Calculated properties

Crystal  Case  Functional  Result  measured
GaP  -2.4% biaxial strain in the (001) plane  GGA-PBEsol  atomic volume 19.5 Å³/atom  unstrained GaP (F-43m): volume = 20.24 Å³/atom (diffraction)
B3 AlP  at 1 GPa  GW (G0W0 from PBEsol)  computed band-gap energy 2.26 eV  AlP (F-43m) at ambient pressure: band gap = 2.5 eV (4 K, excitonic edge of the indirect gap)